DFT results

Crystal & Symmetry & System & Method & Volume per atom [Å³/atom] & experimental value \\
\hline
MnP-type NiSi & Pnma & - & DFT-LDA & 11.5 & volume = 12.09 Å³/atom (diffraction) \\
Al$_{3}$GaP$_{4}$ & I422 & at a pressure of 3 GPa & revPBE & 16.1 & - \\
tetragonal La$_{2}$CoO$_{4}$ & I4/mmm & +1% [100] uniaxial strain & PET-OMat-S (machine-learned potential) & 13.8 & unstrained La2CoO4 (Cmce): volume = 13.50 Å³/atom (diffraction) \\
fcc ruthenium & - & - & MACE-MPA-0 (machine-learned potential) & 14.0 & Ru (P63/mmc): volume = 13.55 Å³/atom (diffraction) \\
hexagonal WO3 & P6/mmm & - & DFT-LDA & 14.9 & volume = 14.99 Å³/atom (diffraction) \\
InSbTe3 & Cm & at 0.5 GPa & DFT (PBEsol) & 35.0 & - \\
LiTaO$_{3}$ (lithium tantalate) & Cmcm & - & r²SCAN+rVV10 & 13.8 & LiTaO3 (R3c): volume = 10.56 Å³/atom (diffraction) \\
NiAs-type PtBi & P63/mmc & at 1.5 GPa & PET-OMAD-S (machine-learned potential) & 22.3 & PtBi (P63/mmc) at ambient pressure: volume = 22.13 Å³/atom (diffraction) \\
Ni3AuCu2Sn2 & Pm & +2.4% biaxial strain in the (001) plane & DFT (PBEsol) & 14.1 & - \\
LiMo$_{3}$S$_{6}$ & P-3m1 & at a pressure of 3 GPa & PBE+D3(BJ) & 15.2 & - \\
BiSe$_{2}$ (bismuth diselenide) & P6$_{3}$/mmc & - & GFN1-xTB (tight binding) & 23.8 & - \\
Cu2CdSnO4 & P4mm & - & r²SCAN+rVV10 & 13.6 & - \\
Hf$_{2}$TaC$_{3}$ & I4/mmm & - & DFT-LDA & 11.5 & - \\
WMoC2 & P63/mmc & +1.5% biaxial strain in the (0001) plane & DFT (PBEsol) & 10.5 & - \\
TiTaC$_{2}$ & P4/mmm & - & revPBE & 10.9 & - \\
SiSn & Pm-3m & - & GFN1-xTB (tight binding) & 17.2 & - \\
Hf3CN2 & C2/m & C2/m order with 44% unlike pairs & DFT (PBEsol) & 11.7 & - \\
19H-silicon carbide & P3m1 & - & WC & 10.4 & volume = 10.34 Å³/atom (diffraction) \\
Si$_{2}$GeSn & P3m1 & - & PET-OMAD-S (machine-learned potential) & 24.0 & - \\
WMoSe4 & P21/m & +1.2% uniaxial strain along [100] & PBE+D3(BJ) & 20.4 & - \\
wurtzite magnesium oxide & - & at a pressure of 3 GPa & rigid-ion Morse (force field) & 11.1 & MgO (Fm-3m) at ambient pressure: volume = 9.34 Å³/atom (diffraction) \\
ZrGeO$_{4}$ (zirconium germanate) & P-42$_{1}$m & - & SevenNet-l3i5 (machine-learned potential) & 11.5 & ZrGeO4 (I41/a): volume = 10.41 Å³/atom (diffraction) \\
Ga$_{2}$AlN$_{3}$ & P3m1 & - & DFT (PBEsol) & 11.1 & - \\
Cu3In5Sn3Sb & Amm2 & - & DFT (PBEsol) & 23.3 & - \\
IrNi2Au & Pmmm & at 3 GPa & SevenNet-0 (machine-learned potential) & 13.3 & - \\
CaZnNI & R3m & - & DFT (PBE) & 19.8 & - \\
Cd$_{3}$SSe$_{2}$ & P-3m1 & - & CHGNet 0.3.0 (machine-learned potential) & 23.1 & - \\
In$_{6}$P$_{5}$As & C222 & - & DFT-LDA & 25.3 & - \\
RhPtAl2 & P4/mmm & - & SevenNet-l3i5 (machine-learned potential) & 14.2 & - \\
CdHgBeTe$_{3}$ & P3m1 & +0.75% [1-100] uniaxial strain & DFT (PBE) & 31.7 & - \\
Na6CTe & P-6m2 & - & DFT-LDA & 23.4 & - \\
Zn$_{2}$FeBiO$_{6}$ & Cmc2$_{1}$ & - & PBE+U & 11.9 & - \\